Benchmark for C6H7CdI2NO (P-1)

Volume: calculated: r2SCAN+rVV10 14.75 Å³/atom | expt.: 15.22 Å³/atom (293 K, diffraction)